At the DFT-r2SCAN level, a (001)-cut slab of FeF2 (~10 Å thick, outermost F replaced by Cl) shows a computed band gap of 0.7 eV.
According to HISS, Mg2YGa4(100) surface (#15) (slab thickness = 8.1 Å) has a computed band gap of 0.0 eV.
According to DFT-HSE06, InAl2As2Sb(100) surface (#119) (slab thickness = 4.2 Å) has a computed band gap of 2.1 eV.
At the GW (G0W0@r2SCAN) level, BiSbGeO5 (#8) shows a computed band gap of 3.8 eV.
According to sX-LDA, SrPb2Te3(11-20) surface (#164) (slab thickness = 4.6 Å) has a computed band gap of 2.3 eV.
According to DFT-HSE06, the (010) surface of Au6Ag2In (C2/m) (4.2 Å film) has a computed band gap of 0.0 eV.
At the DFT-HSE06 level, PtNiCu2 (#99) shows a computed band gap of 0.0 eV.
According to DFT-PBEsol, Y2CuO4(110) surface (#64) (slab thickness = 9.8 Å) has a computed band gap of 0.5 eV.
At the DFT-HSE06 level, Hf3Ti3Ge2Si (#189) shows a computed band gap of 0.0 eV.
According to r2SCAN+D3(BJ), Rb2K2Ag2AsP (#6) has a computed band gap of 1.5 eV.
According to GW (G0W0@r2SCAN), trirutile-type MgBi2O6(001) surface (slab thickness = 9.8 Å) has a computed band gap of 2.4 eV. In the lab, bulk MgBi2O6 (P42/mnm) shows a band gap of 1.8 eV (powder, optical band gap).
According to DFT-HSE06, Cu2HfS3 (#11) has a computed band gap of 1.5 eV.
According to DFT-HSE06, Zr2PdH2(100) surface (#139) (slab thickness = 7.9 Å) has a computed band gap of 0.0 eV.
At the DFT-HSE06 level, Pb5Se4Te (Immm) shows a computed band gap of 0.8 eV.
According to vdW-DF-cx, the (101) surface of BaFe2Se4 (I4/m) (12.9 Å film) (remark: not the ground state; doubtful) has a computed band gap of 0.0 eV.
At the HISS level, Ba4CaAg (P4/mmm) shows a computed band gap of 0.0 eV.
According to HISS, the (100) surface of CrB (Cmcm) (5.8 Å film) has a computed band gap of 0.0 eV. In experiments on bulk CrB (orthorhombic, Bf type, Cmcm), the band gap is 0 eV (metallic, no gap).
At the HISS level, an ultrathin sheet of PdSeO3 (#12) (number of layers: 3) shows a computed band gap of 3.3 eV. Measurements on PdSeO3 (P21/m) find an optical gap of 2.71 eV (nanostructure, 2 layers, UV-vis absorption).
According to HSE12s, W2IrRh5 (#38) has a computed band gap of 0.0 eV.
According to DFT-HSE06, K6H4ClF (C2/m) has a computed band gap of 4.6 eV.
At the DFT-HSE06 level, a (100)-cut slab of AgBS2 (around 13 Å in thickness, indices relative to the ordered structure's axes, outermost S exchanged for O) shows a computed band gap of 2.4 eV.
According to DFT-HSE06, Pb3SnS2Se2(110) surface (#123) (slab thickness = 6.0 Å) has a computed band gap of 2.0 eV.
At the DFT-HSE06 level, Pt4NiCu4(001) surface (#139) (slab thickness = 3.7 Å) shows a computed band gap of 0.0 eV.
At the optB86b-vdW level, Hf3Fe2In (#123) shows a computed band gap of 0.0 eV.